Calculated properties

1. CaPdIn2 (space group Cmcm), (001)-oriented surface, 3.9 Å thick layer: DFT-HSE06 calculated E_gap 0.00 eV
2. Ba2CuO3 (space group C2/m): DFT (LDA) (remark: doubtful: a missing or small moment may come from starting with too little spin, or none) calculated E_gap 0.00 eV
3. lithium hexafluorophosphate (space group Fm-3m), (001)-oriented surface, 14.6 Å thick layer: HISS calculated E_gap 11.38 eV
4. BaAuGa2, (001) film, about 14 Å thick (on the ordered crystal's own axes), with Al for the outermost Ga: DFT-r2SCAN calculated E_gap 0.00 eV
5. La2SeF2Cl2 (space group R-3m): rVV10 calculated E_gap 2.48 eV
6. ZrTiMo2C4 (space group C2/m), (010)-oriented surface, 6.2 Å thick layer: DFT-r2SCAN calculated E_gap 0.00 eV
7. Ag2Cu3 (space group P4/nmm), (001)-oriented surface, 16.4 Å thick layer: DFT-r2SCAN calculated E_gap 0.00 eV
8. In2Se (space group P-3m1): DFT (LDA) calculated E_gap 0.00 eV
9. fluorite calcium fluoride: DFT-r2SCAN calculated E_gap 8.03 eV; vs experiment: band gap 11.8 eV (indirect)
10. Ca3InGa, (001)-oriented film, approximately 8 Å in thickness, {110}-oriented in the parent tetragonal frame, yttrium in place of the outermost calcium: HISS calculated E_gap 0.00 eV
11. Pb2CdSeTe2 (space group Imm2), (010)-oriented surface, 12.4 Å thick layer: HISS+SOC calculated E_gap 0.64 eV
12. HfCuGe2 (space group P4/nmm), (101) surface, 10.4 Å film: DFT-PBEsol calculated E_gap 0.00 eV; vs experiment: bulk HfCuGe2 (P4/nmm): band gap 0 eV (a metal, no gap)
13. HfNb2Sb (space group Cmcm), (001)-oriented surface, 3.6 Å thick layer: HISS calculated E_gap 0.00 eV
14. Ta5Mo2 (space group R-3m), (0001) surface, 6.5 Å film: DFT-PBEsol calculated E_gap 0.00 eV
15. Ta2V2GaGe (space group C2/m): DFT-PBEsol calculated E_gap 0.00 eV
16. V5Cr4Zn (space group P4/mmm), (101) surface, 11.4 Å film: optPBE-vdW calculated E_gap 0.00 eV
17. Zn4SSeTe2 (space group I-42m): DFT-HSE06 calculated E_gap 2.00 eV
18. CsMgTlCl6 (space group P312), (11-20) surface, 9.9 Å film: DFT (LDA) calculated E_gap 1.72 eV
19. ScZnIn2 (space group Cmcm), (001) surface, 12.4 Å film: r2SCAN+rVV10 calculated E_gap 0.00 eV
20. TaNb5 (space group F-43m): optB88-vdW calculated E_gap 0.00 eV
21. Au2Rh2Ge2Se7S (space group Cm): DFT-PBEsol (remark: doubtful: the gap is so narrow that the bands may be crossed or inverted) calculated E_gap 0.07 eV
22. MgZn6Ga2 (space group Immm), (010)-oriented surface, 7.4 Å thick layer: DFT-HSE06 calculated E_gap 0.00 eV
23. V3Mo3Sb2 (space group R32), (10-10)-oriented surface, 4.1 Å thick layer: DFT-PBEsol calculated E_gap 0.00 eV
24. ScIn2Te4 (space group C2/m): r2SCAN+rVV10 calculated E_gap 0.00 eV
25. Hf4CN (space group I41md), (110)-oriented surface, 8.0 Å thick layer: DFT-HSE06 calculated E_gap 0.00 eV
26. Ti2In3 (space group P4/m), (100)-oriented surface, 10.1 Å thick layer: DFT-HSE06 calculated E_gap 0.00 eV
27. HfMoGe (space group Pnma), (001)-oriented surface, 12.4 Å thick layer: HISS+SOC calculated E_gap 0.00 eV
28. Nb2Co (space group I4/mcm), (101) surface, 3.8 Å film: DFT-HSE06 calculated E_gap 0.00 eV
29. MnPt6Ni5 (space group P2/m), (001)-oriented surface, 6.5 Å thick layer: DFT-r2SCAN calculated E_gap 0.00 eV
30. ordered Ge0.25Si0.75 (space group I-42d), (110)-oriented surface, 7.8 Å film with H-terminated surfaces: DFT-HSE06 calculated E_gap 1.82 eV
31. RbLi2Br2Cl (space group Imm2): DFT-PBEsol calculated E_gap 4.54 eV
32. WRuNi2 (space group I-4m2), (100)-oriented surface, 7.4 Å thick layer: r2SCAN+rVV10 calculated E_gap 0.00 eV